Simulation summary

formula  space group  system  method  remark  result  experiment
ZrTiNb4Si12  P2  -  PBEsol  -  E_f -0.66 eV per atom  -
ordered Mg0.5Zn0.5O  P-4m2  (001)-plane biaxial strain: +0.75%  r2SCAN  -  minimum optical phonon frequency ω_min at the Γ point (imaginary modes negative) 191.6 cm⁻¹; mean electronic dielectric constant ε∞ 3.450  -
ordered Sn0.25Si0.75C  P3m1  (0001)-plane biaxial strain: +3%  HSE06@PBE  -  calculated direct gap Eg,dir 3.514 eV  -
brookite TiO2  Pbca  -  MACE-MPA-0 (machine-learned potential)  -  GH 75.53 GPa; Young's modulus (Voigt–Reuss–Hill average) 199.3 GPa; Voigt-Reuss-Hill Poisson ratio ν_VRH 0.319; polycrystalline longitudinal elastic wave velocity vl 8.439 km s⁻¹; polycrystalline transverse sound velocity 4.350 km s⁻¹; elastic Debye temperature θD 650.6 K  TiO2 (P42/mnm): shear modulus = 111.6 GPa (Hill average of measured elastic constants); TiO2 (phase not stated): Young's modulus = 293 GPa, Debye temperature = 760 K (limit as T approaches 0 K); TiO2 (rutile, P42/mnm): Poisson's ratio = 0.27 (isotropic average), longitudinal speed of sound = 9.27 km/s (polycrystal), transverse speed of sound = 5.138 km/s (single crystal, 298 K, Hill average from single-crystal constants, ultrasonic pulse)
Ge2ScGaTe5  P3m1  -  LDA  -  V/N 26.5 Å³ per atom  -
AlScO3  R-3c  under 10 GPa  PBEsol  -  directional harmonic mean hole mass ⟨1/mh*⟩⁻¹ 0.914 m_e  -
Ni6Si2Ge  P-6  under 5 GPa  PBEsol  -  V/N 10.7 Å³ per atom  -
TiNbN2  P-6m2  constrained to the HfTiN2 lattice  PBEsol  -  resistivity–mean free path product in the basal plane 14.70 10⁻¹⁶ Ω m²; ρ × λ parallel to the c axis 5.239 10⁻¹⁶ Ω m²  -
In2CdGeO6  P-6m2  -  SevenNet-l3i5 (machine-learned potential)  -  elastic tensor component C44 36.93 GPa; Voigt-Reuss-Hill Poisson ratio ν_VRH 0.366; polycrystalline longitudinal elastic wave velocity vl 4.809 km s⁻¹; polycrystalline transverse sound velocity 2.213 km s⁻¹; elastic Debye temperature θD 311.3 K  -
Sn2Au3Co3  R3m  -  optB88-vdW  doubtful: it includes the strain energy of another functional's geometry  E_f 0.31 eV per atom  -
Sn3SeTe2  I4/mmm  +1.8% shear, axes [001] and [100]  PBE  -  energy relative to the unstrained structure 0.547 meV atom⁻¹; σ_shear 0.310 GPa  -
Co2FeV3C  Fd-3m  -  PBE  -  E_f -0.26 eV per atom  -